Simulation summary

Compound	Symmetry	Case	Theory	Result	experiment
Al₂In₂O₃S₃	R3	5 GPa	r2SCAN	D(E) averaged from about 0.2 eV below to about 0.2 eV above E_F 0.128 states/eV per atom	-
Ga₂In₂As₃Sb	Pm	(001) plane strained biaxially by +1%	PBEsol	total energy per atom referenced to zero strain 1.855 meV per atom; average in-plane stress (σ_xx + σ_yy)/2 (tensile > 0) 1.106 GPa	-
Pd₂Pt₂GeSi₃	Pm	(001) plane strained biaxially by +2%	revPBE	calculated energy band gap 0.00 eV	-
Ga₂NP	P3m1	-	rVV10	D(E) averaged from about 0.2 eV below to about 0.2 eV above E_F 0.086 states/eV per atom	-
SbGaSe₂Te	C2/m	(100) plane strained biaxially by +2%	LDA	calculated energy band gap 0.00 eV	-
Ba3Al2Si2	Immm	-0.5% biaxial strain in the (001) plane	r2SCAN	a 4.284 angstrom; unit-cell parameter b 5.115 angstrom; c 20.02 angstrom; D_calc 3.952 g/cm³; average nearest-neighbor distance 2.960 angstrom; shortest Al nearest-neighbour distance 2.538 angstrom	Ba3Al2Si2 (Immm): a = 4.204, b = 5.081, c = 19.57 Å (diffraction, on the paper's own axes)
Mo₂W₂Se₃Te₅	P3m1	-1% uniaxial deformation along [0001]	rev-vdW-DF2	cell volume per atom 23.3 Å3/atom	-
half-Heusler SnPtTi	-	+3% (001) biaxial strain, out-of-plane dimension fixed	AM05	calculated energy band gap 0.68 eV	-
AlGa₃B₂N₆	Cm	-	TPSS	calculated energy band gap 1.65 eV	-
WMoS₂Se₂	P-6m2	(0001) plane strained biaxially by +1.5%	PBE+D3(BJ)	a 3.259 angstrom; c 12.39 angstrom; D_calc 7.314 g/cm³; average nearest-neighbor distance 2.477 angstrom; shortest Mo nearest-neighbour distance 2.524 angstrom; longest Mo–neighbour distance in the first coordination sphere 2.524 angstrom	-
Ni₃Pt₂Co₄Fe₅	P4mm	-3% uniaxial deformation along [001]	PBE	a 2.922 angstrom; c 19.67 angstrom; D_calc 10.69 g/cm³; average nearest-neighbor distance 2.461 angstrom; shortest Pt nearest-neighbour distance 2.615 angstrom; longest Pt–neighbour distance in the first coordination sphere 2.922 angstrom	-
cadmium sulphide (CdS)	F-43m	using the CdSe cell parameters	LDA	ν_H 0.280; polycrystalline longitudinal sound velocity 3.803 km s⁻¹; S-wave velocity of the polycrystalline material 2.102 km s⁻¹; Debye temperature from elastic wave velocities 232.7 K	unstrained CdS (P63mc): Poisson's ratio 0.364 (isotropic average of measured elastic constants), longitudinal speed of sound 4.5 km/s (300 K); unstrained CdS (hexagonal, P63mc): Debye temperature 215 K; unstrained CdS (hexagonal, point group 6mm, P63mc): transverse speed of sound 1800 m/s (single crystal, shear mode)
Zr₃HfN₄	C2/m	-	PBEsol	a 14.00 angstrom; unit-cell parameter b 3.204 angstrom; c 10.65 angstrom; D_calc 9.018 g/cm³; average nearest-neighbor distance 2.252 angstrom; lattice angle β of the conventional cell 128.4 °	-
SnCdCu₂O₄	P-3m1	-	PW91	magnetization M 0.00 Bohr magnetons per atom	-
KSi₃VO₉	P-6c2	-	PBE+U	enthalpy of formation -2.91 eV/atom	-
CuNiMn₂	R3m	-	PBEsol	D(E) averaged from about 0.2 eV below to about 0.2 eV above E_F 1.231 states/eV per atom; Fermi velocity averaged over the Fermi surface 2.430 10⁵ m/s	-